* orthorhombic BiO₄Ta: r2SCAN+D4 calculated least direct gap 3.58 eV [experiment: BiO4Ta (P-1): band gap = 2.77 eV (powder, UV-visible diffuse reflectance)]
* RbAuCl4 (space group C2/c): r2SCAN calculated least direct gap 2.16 eV